How well do first-principles methods describe K4Mo5O15(SeO3)2·2H2O (C2)?

Volume: experiment: 14.45 Å³/atom (293 K, diffraction) | calculated: r2SCAN meta-GGA 14.53 Å³/atom